With HSE06+D3, we obtain for ZnAl$_{2}$Te$_{4}$ (zinc aluminum telluride) (I-4) a computed E$_{g}$ of 2.3 eV. Calculations on Ac1 Br1 Se1 (P2$_{1}$/c) with hybrid DFT (HSE06) yield a computed E$_{g}$ of 3.8 eV. In the lab, Ag2ZnGeS4 (tetragonal, I-42m) shows a band gap of 2.5 eV. With DFT (r2SCAN), we obtain for kesterite Ag2ZnGeS4 (I-4) a computed E$_{g}$ of 1.4 eV. With hybrid DFT (HSE06), we obtain for Ca1 Ge1 Se2 (R-3m) a computed E$_{g}$ of 1.9 eV. In experiments on Bi2Te1.5S1.5 (alloy, R-3m), the band gap is 0.2 eV (ARPES at 10-80 K). With HSE06 with spin-orbit coupling, we obtain for Bi4Te3S3 (R-3m) a computed E$_{g}$ of 0.1 eV. Calculations on Nb3 S3 Ta6 Te2 (P2$_{1}$/m) with hybrid DFT (HSE06) yield a computed E$_{g}$ of 0.0 eV. With HSE06+D3, we obtain for SrSb2F12 (P-4m2) a computed E$_{g}$ of 7.7 eV. Calculations on Y2FeAl4Ge2 (I4/mmm) with DFT (r2SCAN) yield a computed E$_{g}$ of 0.0 eV. With HSEsol, we obtain for In8 Sc7 Se16 Ti1 (C2/m) a computed E$_{g}$ of 0.3 eV. Calculations on O8 Sn1 Sr6 (Fm-3m) with hybrid DFT (HSE06) yield a computed E$_{g}$ of 4.0 eV. With hybrid DFT (HSE06), we obtain for Li$_{3}$ScBr$_{6}$ (lithium scandium bromide) (C2) a computed E$_{g}$ of 4.5 eV. Calculations on Sc2 Sn1 Te4 (Pnma) with r2SCAN+rVV10 yield a computed E$_{g}$ of 0.7 eV. Calculations on As1 Ca1 P2 (P-1) with hybrid DFT (HSE06) yield a computed E$_{g}$ of 0.4 eV. Calculations on Al2 In1 N3 (Cmc2$_{1}$) with QSGW yield a computed E$_{g}$ of 4.6 eV. With hybrid DFT (HSE06), we obtain for Cd8Zn3PtTe12 (P1) a computed E$_{g}$ of 0.7 eV. With hybrid DFT (HSE06), we obtain for Cd8 Pd1 Sb32 Sn16 Zn7 (P-4) a computed E$_{g}$ of 0.0 eV. With hybrid DFT (HSE06), we obtain for Cr1 In24 O72 Si23 (C2) a computed E$_{g}$ of 2.5 eV. In experiments on Cu2 O5 S2 Sc2 Sr3 (I4/mmm), the band gap is 3.3 eV (polycrystal, 295 K, diffuse reflectance). With hybrid DFT (HSE06), we obtain for Cu2 O5 S2 Sc2 Sr3 (I4/mmm) a computed E$_{g}$ of 3.2 eV. With hybrid DFT (HSE06), we obtain for K4 O4 Te1 (P-1) a computed E$_{g}$ of 3.1 eV. Calculations on Ta3TeI6Br (P3m1) with HSE06+D3 yield a computed E$_{g}$ of 1.1 eV. Calculations on Ba2 Lu2 O5 (Pbam) with hybrid DFT (HSE06) yield a computed E$_{g}$ of 4.4 eV. Calculations on Mg5 O6 Zn1 (C2/m) with DD-r2SCANH with spin-orbit coupling yield a computed E$_{g}$ of 7.3 eV. Calculations on As1 Sb1 Se2 Te1 (R3m) with hybrid DFT (HSE06) yield a computed E$_{g}$ of 0.5 eV. With G0W0 with spin-orbit coupling, we obtain for BiIn2GaS6 (P21/m) a computed E$_{g}$ of 2.6 eV. With hybrid DFT (HSE06), we obtain for In1 K3 P2 (Ibam) a computed E$_{g}$ of 1.5 eV. With DFT (r2SCAN), we obtain for Cu2 Sc2 Si3 (Cmcm) a computed E$_{g}$ of 0.0 eV. Experimentally, GeTe (amorphous) has an optical gap of 0.5 eV (300 K, photon energy where absorption coefficient is 100 cm-1, optical absorption). Calculations on cubic germanium telluride with hybrid DFT (HSE06) yield a computed E$_{g}$ of 0.5 eV. Experiment gives HgO (Pnma) a band gap of 2.2 eV. With hybrid DFT (HSE06), we obtain for HgO (mercuric oxide) (I4/mmm) a computed E$_{g}$ of 0.0 eV. Calculations on Ta2Cr (I4/mmm) with r2SCAN+rVV10 yield a computed E$_{g}$ of 0.0 eV. With DFT (r2SCAN), we obtain for Al2 La2 Sn1 (Cmcm) a computed E$_{g}$ of 0.0 eV. Calculations on Ag$_{3}$VO$_{4}$ (silver orthovanadate) (C2/c) with HSEsol yield a computed E$_{g}$ of 2.1 eV. With DFT (r2SCAN), we obtain for Ac1 Au3 Zn2 (Cmcm) a computed E$_{g}$ of 0.0 eV.